## ordered In$_{0.2}$Ga$_{0.4}$Al$_{0.4}$Sb (R3m, #160), (11$\bar{2}$0)-oriented surface, t$_{film}$ = 6.7 Å
MACE-MPA-0 (machine-learned potential) results
surface energy per unit area: 0.4 J m⁻²

## PtPdGeSi (Pmc2$_{1}$, #26), (010)-oriented surface, t$_{film}$ = 12.2 Å
r²SCAN results
work function φ: 4.3 eV

## La4Y2O9 (C2/m), (100) surface, 13.5 Å film
r²SCAN results
remark: doubtful: it includes the strain energy of another functional's geometry
surface energy per unit area: 1.5 J m⁻²

## ordered Sc$_{0.4}$In$_{0.4}$Al$_{0.2}$N (C2/m, #12), neutral indium monovacancy, 30-atom supercell
r²SCAN results
average outward movement of the atoms coordinating the defect site: 0.103 Å
maximum displacement of a host atom from its unrelaxed position: 0.180 Å

## Ge$_{7}$Si$_{5}$ (P3m1, #156)
MACE-MPA-0 (machine-learned potential) results
ΔE$_{f}$: 0.0 eV atom⁻¹

## MnP-type ZrTe (Pnma), (001) surface, 10.6 Å film
WC results
DOS within ~0.2 eV of E$_{F}$: 0.879 states/eV per atom

## trigonal barium disilicide, (11$\bar{2}$0)-oriented surface, t$_{film}$ = 4.0 Å
LDA results
remark: doubtful: it includes the strain energy of another functional's geometry
surface energy per unit area: 0.8 J m⁻²

## CuInO$_{2}$ (copper indium oxide) (R3m, #160)
r²SCAN results
DOS within ~0.2 eV of E$_{F}$: 0.376 states/eV per atom
average Fermi velocity: 1.854 10⁵ m/s

## PtSeTe (P3m1, #156), 2D form, 2 monolayers
rev-vdW-DF2 results
DOS within ~0.2 eV of E$_{F}$: 0.329 states/eV per atom

## calcium silver phosphide (CaAgP) (P$\bar{6}$2m, #189)
r²SCAN results
mean atomic volume: 20 Å³ per atom
lab value: volume = 19.93 Å³/atom (diffraction)

## ordered In$_{0.5}$Ga$_{0.5}$Se, neutral gallium monovacancy in a sheet, 48-atom supercell
r²SCAN+D3(BJ)-ATM results
maximum site-projected spin moment: 0.097 Bohr magnetons

## Co-Cu-Al compound CoCuAl (I4mm, #107)
GGA-PBE results
elastic modulus C$_{33}$: 183.3 GPa
elastic modulus C$_{44}$: 117.8 GPa
Poisson's ratio (Hill): 0.297
polycrystalline longitudinal sound velocity: 6.049 km/s
isotropic aggregate V$_{S}$: 3.249 km/s
Debye characteristic temperature from elastic data: 472.0 K

## GaS (gallium(II) sulfide) (R$\bar{3}$m, #166), 2D form, 2 monolayers
HSE06@PBE results
ionization potential: 6.4 eV
lab value: GaS (P63/mmc): ionisation energy = 6.5 eV

## Th4As3PTe4 (I-42m)
GGA-PBEsol results
incompressibility: 85 GPa

## ordered CdSe$_{0.5}$Te$_{0.5}$ (P3m1, #156), antimony incorporated on the tellurium sublattice, site fraction 1/9
GGA-PBEsol results
a-axis lattice constant: 4.427 Å
lattice parameter c: 7.326 Å
mean dopant–neighbour distance over the 4 closest atoms: 2.731 Å
atomic volume change ΔΩ/Ω$_{0}$: -0.264 %

## chalcopyrite CuGaSe2 (I-42d)
r²SCAN results
theoretical bandgap: 0.3 eV
lab value: band gap = 1.68 eV (chalcopyrite, 300 K)

## ZrSiC$_{2}$ (P3m1, #156)
r²SCAN+SOC results
remark: doubtful: it includes the strain energy of another functional's geometry
ΔE$_{f}$: -0.2 eV atom⁻¹

## zirconium platinum silicide (ZrPtSi) (Pnma, #62), (010)-oriented surface, t$_{film}$ = 5.9 Å
GGA-PBEsol results
remark: doubtful: it includes the strain energy of another functional's geometry
surface energy per unit area: 2.5 J m⁻²

## Zr6C2PN (R3)
optB88-vdW results
DOS within ~0.4 eV of E$_{F}$: 0.634 states/eV per atom
excess enthalpy over a mechanical mixture of R3c Zr$_{3}$CN and R3c Zr$_{3}$CP: 16.73 meV atom⁻¹

## CdHg2Zn2Te5 (Cm), (010) surface, 8.8 Å film
GGA-PBE results
remark: doubtful: it includes the strain energy of another functional's geometry
surface energy per unit area: 0.2 J m⁻²

## β-hafnium nitride chloride, neutral interstitial nitrogen, +1.6% biaxial strain in the (0001) plane of the ordered structure, 24-atom supercell
HSE06@PBE results
theoretical largest energy gap near the Fermi level: 1.635 eV
theoretical occupied-unoccupied gap: 1.594 eV
total spin moment m$_{s}$ of the cell: 1 Bohr magnetons
maximum site-projected spin moment: 0.191 Bohr magnetons
lab value: undoped HfNCl (β, R-3m): band gap = 3.5 eV (indirect, approximate)

## GeSe$_{2}$ (germanium diselenide) (I$\bar{4}$2d, #122), neutral interstitial oxygen atom, supercell size: 24 atoms, chemical potential limit: Se-rich
GGA-PBE results
defect formation energy: -0.6 eV

## InGaNAs (P3m1, #156)
GGA-PBE results
mean atomic volume: 20 Å³ per atom

## α-PbO (P4/nmm), sheet, 2 layers
GGA-PBEsol results
E$_{vac}$ − E$_{CBM}$: 2.3 eV

## ordered In$_{0.5}$Ga$_{0.5}$AlO$_{3}$ (Cm, #8), neutral aluminum monovacancy (6-fold site), 30-atom supercell, referenced to the pure elements
LDA results
remark: doubtful: it includes the strain energy of another functional's geometry
defect formation energy: 13.0 eV

## NaLiMgC$_{2}$O$_{6}$ (R3, #146)
GGA-PBE results
ε$_{s}$: 8

## ThBiSe (P4/nmm)
r²SCAN results
mean atomic volume: 28 Å³ per atom

## CoFe, (110) film, about 8 Å thick
GGA-PBE results
total magnetic moment per atom: 2.2 μB per atom

## indium manganese iron oxide (In$_{2}$MnFeO$_{6}$) (P$\bar{6}$m2, #187)
HSE results
remark: not the ground state
maximum site-projected spin moment: 3.962 Bohr magnetons

## ordered MgS$_{0.8}$Se$_{0.2}$ (R3m, #160), (11$\bar{2}$0)-oriented surface, t$_{film}$ = 8.1 Å
PBE+D3 results
remark: doubtful: it includes the strain energy of another functional's geometry
surface energy per unit area: 0.8 J m⁻²

## Ta$_{2}$O$_{5}$ (tantalum pentoxide) (Cmmm, #65), (010)-oriented surface, t$_{film}$ = 19.7 Å
LAK results
ionization potential: 5.9 eV

## In$_{3}$Ga$_{3}$PAs$_{5}$ (P3m1, #156)
PET-OMat-S (machine-learned potential) results
incompressibility: 53 GPa